Calculated properties

- SrV<sub>10</sub>O<sub>15</sub> (strontium vanadium oxide) (Cmce), uniaxial strain ∥ [010]: +3%: r²SCAN (remark: doubtful) largest spin moment on one atom 1.743 μB, uniaxial stress, positive in tension 5.169 GPa
- Zr<sub>2</sub>PtS<sub>6</sub> (zirconium platinum sulfide) (P-31m): PET-MAD-S 1.6+D3(BJ) (machine-learned potential) volume 21.9 Å³ per atom
- LuScSe<sub>2</sub> (lutetium scandium selenide) (P-3m1): DFT-LDA density of states within about 0.4 eV of the Fermi level 0.416 states/eV per atom
- BaCaMnO4 (I4mm): r²SCAN volume 13.2 Å³ per atom
- SrCoCuGe<sub>2</sub> (strontium cobalt copper germanide) (I-4m2): MACE-MPA-0 (machine-learned potential) (remark: without LO-TO splitting) highest zone-center phonon 220 cm⁻¹
- ordered Hf<sub>0.5</sub>Ti<sub>0.5</sub>S<sub>0.25</sub>Se<sub>1.75</sub> (P3m1): HSE (remark: doubtful) calculated smallest direct gap 0.819 eV
- SnPb5Se3TeS2 (Cm): GGA-PBEsol volume 27.9 Å³ per atom
- ordered SnS<sub>0.25</sub>Se<sub>0.75</sub> (C2/m), uniaxial strain ∥ [001]: -1.6%: optB86b-vdW volume 26.3 Å³ per atom
- Mg4NiPtS8 (C2/m), -1.6% uniaxial strain along [100]: PBEsol+DMFT largest lasting moment of a d shell in the paramagnet 0.154 μB, largest instantaneous moment of a d shell 1.134 μB, mass enhancement of the quasiparticles 1.096
- AuTlBr<sub>4</sub> (gold thallium bromide) (C2/m): HSE (remark: doubtful) hole mass (harmonic mean over directions) 1.739 m_e
- Mg<sub>2</sub>TeO<sub>5</sub> (C2/c): MACE-MPA-0 (machine-learned potential) formation energy -2.10 eV per atom
- orthorhombic PZO, +1% (001) biaxial strain: GGA-PBEsol (remark: doubtful) hole mass (harmonic mean over directions) 0.663 m_e
- VIn<sub>3</sub>O<sub>6</sub> (vanadium indium oxide) (R3), alternating spin-up and spin-down (10-10) planes: r²SCAN largest spin moment on one atom 1.802 μB
- ordered Ba<sub>0.5</sub>Ca<sub>0.5</sub>Al<sub>2</sub>Se<sub>2</sub>Te<sub>2</sub> (C222): r²SCAN calculated smallest direct gap 2.866 eV
- LuGaB2O6 (R-3), -1.5% biaxial strain in the (0001) plane: r²SCAN hole mass (harmonic mean over directions) 1.740 m_e, energy relative to the unstrained cell 6.044 meV/atom, mean in-plane stress, positive in tension -6.105 GPa
- NaSr<sub>2</sub>Fe<sub>2</sub>N<sub>3</sub> (sodium strontium iron nitride) (C2/c), uniaxial strain ∥ [100]: -3%: HSE calculated band gap 1.71 eV
- intermetallic TaMo<sub>6</sub>Cr (C2/m), Cmmm-type ordering: MACE-MPA-0 (machine-learned potential) volume 15.6 Å³ per atom
- AlGa<sub>4</sub>NP<sub>4</sub> (P1), -1.6% (001) biaxial strain: HSE volume 17.7 Å³ per atom
- CaCuAs (calcium copper arsenide) (P-6m2): GGA-PBEsol bulk modulus 72 GPa
- Sr2Ti2Sb2OF2 (I4/mmm): r²SCAN lattice constant a 4.106 Å, lattice constant c 21.07 Å, density 5.315 g/cm³, mean distance to the nearest neighbour 2.428 Å, shortest distance from F to its first shell of neighbours 2.485 Å, longest distance from F to its first shell of neighbours 2.485 Å; vs measured: a = 4.109 Å
- ordered InP<sub>0.375</sub>Sb<sub>0.625</sub> (Cm), Cm-ordered, unlike-pair fraction 29%: r²SCAN energy relative to the Cm order with 54% unlike pairs 8.467 meV/atom
- SnPb7Se4Te4 (Pm): rev-vdW-DF2 (remark: doubtful) hole mass (harmonic mean over directions) 0.104 m_e
- C<sub>8</sub>H<sub>18</sub>N<sub>2</sub>O<sub>4</sub> (C2/m): rVV10 calculated smallest direct gap 4.912 eV
- La<sub>3</sub>MnSb<sub>5</sub> (lanthanum manganese antimonide) (P6<sub>3</sub>/mcm), lattice fixed to that of La<sub>3</sub>TiSb<sub>5</sub>: PBEsol+DMFT largest lasting moment of a d shell in the paramagnet 3.307 μB, largest instantaneous moment of a d shell 3.496 μB
- hcp lutetium, uniaxial strain ∥ [11-20]: +1.5%: GGA-PBEsol lowest optical phonon at the zone centre (negative if imaginary) 73.23 cm⁻¹
- intermetallic Zr<sub>3</sub>Fe<sub>2</sub>Rh (P4/mmm): DFT-LDA formation energy -0.47 eV per atom
- HfW3Se5Te3 (P3m1): PBEsol+SOC calculated band gap 0.00 eV
- ordered Hf<sub>0.75</sub>Zr<sub>0.25</sub>O<sub>2</sub> (P-4m2), -2% (001) biaxial strain: DFT-LDA calculated smallest direct gap 4.444 eV
- BaAg<sub>2</sub>SnSe<sub>4</sub> (barium silver tin selenide) (I-42m): GGA-PBEsol calculated band gap 0.00 eV; vs measured: BaAg2SnSe4 (I222): band gap 1.42 eV (298 K, diffuse reflectance)
- KVF2Cl2 (P4/mmm): GGA-PBEsol formation energy -2.24 eV per atom
- In2TiN3 (Cmmm): MACE-MPA-0 (machine-learned potential) formation energy -0.22 eV per atom
- In3Ga2PAs4 (Cm): PBEsol+D3 formation energy -0.26 eV per atom